First-principles data

Formula  Space group  System  Functional  Remark  Result  experimental value
Ag₃AuIn  R3m  -3% biaxial strain in the (0001) plane  DFT (PBEsol)  -  volume 17.3 Å³ per atom  -
ordered Sc₀.₅In₀.₂₅Al₀.₂₅N  C2/m  +0.8% uniaxial strain along [100]  PET-OMat-S (machine-learned potential)  -  E(ε) − E(0) 0.742 meV/atom; axial stress under uniaxial loading (tensile positive) 2.598 GPa  -
C₃Ge₂Si₅  I4̄m2  -0.8% biaxial strain in the (001) plane  SevenNet-l3i5 (machine-learned potential)  doubtful: it relaxed to a cell whose proportions differ from the given one's by over 8%  volume 14.2 Å³ per atom  -
SeTeW  -  two-dimensional crystal  PET-OMAD-S (machine-learned potential)  without LO-TO splitting  highest Γ-point phonon frequency 281 cm^-1  -
C54 titanium disilicide  -  -  DFT (r2SCAN)  -  volume 14.0 Å³ per atom  volume = 14.14 Å³/atom (diffraction)
Pd3PtGe2Si2  Pm  -  DFT (PBEsol)  -  average DOS within approximately ±0.2 eV of the Fermi level 0.259 states/eV per atom  -
Al₂GaIn₄P₇  R3m  -2% uniaxial strain along [0001]  GFN1-xTB (tight binding)  -  volume 24.0 Å³ per atom  -
MgCo7O8  P3m1  -0.75% uniaxial strain along [0001]  MACE-MPA-0 (machine-learned potential)  not the ground state  volume 12.4 Å³ per atom  -